Simulation summary

compound, space group, system, functional, remark, net moment [μB/atom], lab value
rhombohedral FeF3, R-3c, -1.5% biaxial strain in the (0001) plane, DFT-PBE, -, 0.00, -
NiCo3Zr6Hf2, C222, -, DFT-PBE, -, 0.00, -
τ-boride Ni21Ta2B6, -, -, DFT-PBE, -, 0.00, -
Fe2GeN4, Fd-3m, -, optB88-vdW, -, 0.58, -
WVO5, Pmn2_1, spins ferromagnetic, DFT-PBE, -, 0.14, -
GeVFeO4, P2_12_12_1, -, DFT-r2SCAN, -, 0.00, -
MnCu2N2, P-3m1, -, DFT-HSE06, -, 0.56, -
FeO, P4_2/mmc, on the lattice of CuO, DFT-PBE, doubtful, 1.37, -
SnAlPr, I4_1md, -, DFT-PBE, -, 0.82, -
Pd3Fe2Mn, Pmmm, on the lattice of MnFe2Ni3, DFT-PBEsol, -, 1.13, -
TiVO4, I-4m2, "-3% biaxial strain in the (110) plane, other dimensions held", DFT-PBE, -, 0.16, -
ordered MoS1.5Te0.5, Ima2, on the lattice of Sn2S3Te, DFT-PBE, -, 0.06, -
NiMnSSe, Pmc2_1, +0.5% uniaxial strain along [100], DFT (LDA), -, 0.76, -
NiCu2Se3, P-6m2, at 4.5 GPa, rVV10, doubtful, 0.09, -
AlNdGe, I4_1md, +2.4% biaxial strain in the (001) plane, DFT (LDA), -, 1.16, "unstrained AlNdGe (noncentrosymmetric tetragonal I4_1md, I41md): saturation moment per atom 0.9333 μB (single crystal, in a saturating field, 2 K, magnetometry)"
layered NiLiO2, R-3m, "+1.5% biaxial strain in the (0001) plane, other dimensions held", PW91, -, 0.25, -
PtNi, P-6m2, "+3.6% uniaxial strain along [0001], other dimensions held", DFT-r2SCAN, -, 0.58, "unstrained PtNi (disordered, Fm-3m): saturation moment per atom 0.25 μB (disordered, vibrating sample magnetometer)"
B2 CoHf, -, -, PW91, -, 0.39, -
Co4LuP4, P4_2/nmc, -, DFT-PBE, -, 0.00, -
antiperovskite Fe3GaN, Pm-3m, -, DFT-PBE, -, 1.05, -
NiMnCl4, -, "nanosheet, on the lattice of CdNiCl4", r2SCAN+rVV10, -, 1.17, -
CuMgO2, P3m1, P3m1 order with 38% unlike pairs, DFT (LDA), -, 0.01, -
MnCl2, P-3m1, on the lattice of TiCl2, r2SCAN+rVV10, -, 1.67, -
Ge2V2O5, P-3m1, -, DFT-r2SCAN, -, 0.26, -